1. MgPdAu6 in I4/mmm, -2.4% biaxial strain in the (001) plane: v2-sregTM R at 589 nm 63.20 %, refractive index at a wavelength of 589 nm 1.683, extinction coefficient at 589 nm 3.330, refractive index at a wavelength of 193 nm 1.423, extinction coefficient at 193 nm 1.512
2. V4Ru8Ga3Si in #47, -3% strain applied along the [010] axis: SCAN+rVV10 DOS within ~0.4 eV of EF 0.452 states/eV per atom
3. S in #154, +4.5% equibiaxial strain in (11-20): TASK (remark: doubtful) electron band mass 0.73 m_e
4. V5W2 in #166: HSE06 enthalpy of formation -0.06 eV/atom
5. MgZrRuRh in #215: PET-MAD-S 1.6 (machine-learned potential) shear modulus (VRH average) 72.74 GPa, Hill-averaged Young's modulus 184.8 GPa, maximum zone-centre vibrational frequency of the computational cell 306.6 cm-1, ΔE relative to the F-43m configuration 31.53 meV per atom, Poisson's ratio νH in the Hill approximation 0.270, polycrystalline longitudinal sound velocity 5.297 km s⁻¹
6. Ti8Ge in #139: WC DOS within ~0.2 eV of EF 1.242 states/eV per atom
7. VCoSi in #62: vdW-DF-cx calculated electronic band gap 0.00 eV
8. BaCa2ScO4F in #140: PBEsol (remark: doubtful) mh* (harmonic average over directions) 1.866 m_e
9. Ti5VSn2O2 in #38, at 3 GPa: PBEsol+DMFT largest local d moment surviving at long times in the paramagnet 0.463 μB, largest instantaneous d-shell magnetic moment 1.963 μB, quasiparticle mass enhancement factor m*/mb 1.338
10. Sn5S4Se6 in C2/m: r²SCAN+D3(BJ) mass density 5.297 g/cm^3, mean nearest-neighbor separation 2.624 angstrom, cell length a 13.89 angstrom, b lattice parameter 3.762 angstrom, unit-cell parameter c 14.36 angstrom, β (conventional cell) 92.78 °
11. Mo3Pt5 in #123: HSE06 mean atomic volume 15.0 A^3/atom
12. C12H10Cl2ZnN2O4 in #2: HSE06+D3 calculated electronic band gap 3.66 eV
13. TaCrAl6 in #123: LDA magnetic moment 0.13 μB/atom
14. C10H7N3 in #2: rVV10 mean atomic volume 10.0 A^3/atom [experiment: volume = 10.56 Å³/atom (293 K, diffraction)]
15. AuAsS in #29: r²SCAN+D3(BJ) mean atomic volume 21.8 A^3/atom
16. YMnTiSn2 in #119: r2SCAN (remark: doubtful) mean atomic volume 22.6 A^3/atom